First-principles data

Crystal	Space group	Theory	Result	expt.
YAP (yttrium monoaluminate)	-	r²SCANh	computed direct gap E_g^dir 7.20 eV; density ρ 5.38 g/cc	density = 5.37 g/cm³ (298 K, Ce-activated)
RbFe2Cl2F5	I4/mmm	r2SCAN	volume 17.8 Å^3/atom	-
Cr3GaN	#115	r2SCAN	shear modulus G 68 GPa; modulus of elasticity 173 GPa	-
Na2MgSn	#194	r2SCAN	ΔH_f -0.28 eV atom⁻¹	-
ZrOs2Si2	P4/nmm	r2SCAN	computed E_gap 0.00 eV	-
YIrGa	Pnma	PBE	shear modulus G 33.3 GPa; modulus of elasticity 92 GPa	-
Ba3SrTa2O9	P321	r2SCAN	volume 15.5 Å^3/atom	Ba3SrTa2O9 (P63/mmc): volume = 16.34 Å³/atom (diffraction)
PbSn2IF5	#8	r²SCAN+rVV10	volume 19.4 Å^3/atom	-
NaIO4 (sodium metaperiodate)	#2	PBE	computed direct gap E_g^dir 2.60 eV	-
In (indium metal)	#139	r2SCAN	ΔH_f 0.00 eV atom⁻¹	-
Mg2Si (dimagnesium silicide)	#140	PBE	magnetization M 0.00 Bohr magnetons per atom	-
Cd3Se3I4	Pm	HSE06	magnetization M 0.00 Bohr magnetons per atom	-